Mn2FeNi (Pmm2) was studied in r2SCAN, where its cell volume per atom equals 10.2 Å³ per atom.
TaMnIrAl (#216) (+1.5% uniaxial strain along [111]) was studied in HSE06, where its cell volume per atom equals 14.1 Å³ per atom.
Within AM05, Mo$_2$SbP (#31) is found to have an E$_{form}$ of -0.26 eV per atom.
Experimentally, SeOF2 (Pca21) at ambient pressure has a volume of 16.44 Å³/atom (diffraction). SeOF$_2$ (#29) (at 8 GPa) was studied in PET-OMAD-S+D3(BJ) (machine-learned potential), where its cell volume per atom equals 11.9 Å³ per atom.
ScRh$_3$B$_2$ (#191) (+4.5% shear strain between [0001] and [1-100]) was studied in HSE06, where its DOS near E$_F$ (about ±0.2 eV) equals 0.286 states/eV per atom, its strain energy per atom equals 9.965 meV/atom and its shearing stress equals 5.701 GPa.
Within PBEsol, ScInN2 (I41/amd) is found to have a Debye temperature Θ$_D$ from the average sound velocity of 605.1 K.
Cs$_3$RbTe$_2$ (#115) (+1.5% biaxial strain in the (001) plane) was studied in r²SCAN+D3(BJ), where its cell volume per atom equals 57.6 Å³ per atom.
BaTa2O6 (C2/m) was studied in r²SCAN+D3(BJ)-ATM, where its cell volume per atom equals 15.5 Å³ per atom.